At the r²SCAN+rVV10 level, trigonal Ge2BiGaTe5 (P3m1) shows a volume per atom of 29.1 Å3/atom.
According to DFT-LDA, rhombohedral PbAl2SrO6 (R32) (remark: doubtful: it includes the strain energy of another functional's geometry) has a formation energy per atom of -2.66 eV per atom.
At the GGA-PBEsol level, monoclinic Pt4MoZrSi6 (Pm) (+0.75% [001] uniaxial strain) shows a distance from Si to its farthest first-shell neighbor of 2.897 Å and an average transverse strain of -0.233 %.
According to PET-MAD-S 1.6 (machine-learned potential), tetragonal CaKI3 (P4/mbm) (remark: without LO-TO splitting) has a highest Γ-point phonon frequency of 179 cm-1.
According to GGA-PBE, rhombohedral Sn2CuAu (R3) has a length of lattice vector a of 7.492 Å, a c of 16.03 Å, a mass density of 9.552 g/cm^3 and an average nearest-neighbor distance ⟨d_NN⟩ of 2.686 Å.
According to GGA-PBEsol, orthorhombic AlScTe2H2 (Pmm2) (at 4 GPa) has a volume per atom of 15.7 Å3/atom.
At the PBE+D3(BJ) level, rhombohedral WTiLi2F12 (R-3m) (biaxially strained by +1.5% in the (0001) plane) shows a volume per atom of 16.2 Å3/atom.
At the GGA-PBEsol level, trigonal TaSiC2 (P3m1) shows a N(E) within ~0.2 eV of E_F of 0.219 states/eV per atom.
According to GGA-PBEsol, Mg2Ti3O8 (P63mc) (+1.5% uniaxial strain along [0001]) has a volume per atom of 11.0 Å3/atom.
According to MACE-MPA-0 (machine-learned potential), Zn3S2Se (Imm2) (-1% biaxial strain in the (010) plane) has a volume per atom of 21.1 Å3/atom.
According to GW (G0W0 from PBE), trigonal Ga2InBN4 (P3m1) has a calculated electronic band gap of 1.72 eV.
According to GGA-PBEsol, tetragonal Zr2BiCsO6 (P4/mmm) has a calculated E_g^dir of 2.558 eV.
At the GGA-PBEsol level, orthorhombic SnLi4SiP4 (Amm2) (at 3 GPa) shows a length of lattice vector a of 9.981 Å, a b-axis length of 3.154 Å, a c of 10.71 Å, a mass density of 2.939 g/cm^3, an average nearest-neighbor distance ⟨d_NN⟩ of 2.368 Å and a smallest first-neighbour distance of lithium of 2.341 Å.
At the DFT-LDA level, L12 PtNi3 shows a volume per atom of 11.3 Å3/atom.
At the TPSS level, wurtzite CdTe (remark: without LO-TO splitting) shows a highest Γ-point phonon frequency of 134 cm-1. In experiments on CdTe (F-43m), the highest zone-centre phonon is 141 cm⁻¹ (Raman scattering).
According to GGA-PBE, monoclinic Ag2CuTeS3Br (Cm) has a volume per atom of 24.4 Å3/atom.